Calculated properties

- W3NbS5Se3 (P3m1): optB88-vdW density of states N(E) averaged over approximately EF ± 0.4 eV 0.244 states/eV per atom
- In3P2As (Imm2): PBEsol density ρ 5.064 g/cm3, nearest-neighbor distance averaged over all atoms 2.559 Å, a-axis length 4.207 Å, b-axis length 12.62 Å, lattice parameter c 5.947 Å, mean distance d_avg of the 4 nearest atoms from the In site 2.576 Å
- GeSb2Se4 (I-4m2): SevenNet-l3i5 (machine-learned potential) (remark: without LO-TO splitting) maximum zone-center phonon frequency (no LO-TO splitting) 144 1/cm
- B20 NiSi, uniaxial strain ∥ [110]: +4.5%, transverse dimensions constant: PET-OMat-S (machine-learned potential) ΔE vs. the undeformed cell 14.97 meV/atom, uniaxial tensile stress (negative in compression) 8.654 GPa
- wurtzite AlP: PET-OMAD-S (machine-learned potential) elastic constant C44 33.35 GPa
- SnSi2O6 (C2), -0.75% (001) biaxial strain: PBEsol ΔE vs. the undeformed cell 0.521 meV/atom, mean in-plane stress (negative in compression) -0.449 GPa
- spinel ZnRh2O4: PBEsol (remark: doubtful) ε(0) 12.8
- bcc Fe (Im-3m), -1.2% axial strain in the [001] direction: PET-OMat-S (machine-learned potential) volume per atom 11.3 Å3/atom [measured: unstrained Fe (Im-3m): volume = 11.64 Å³/atom (10 K, diffraction)]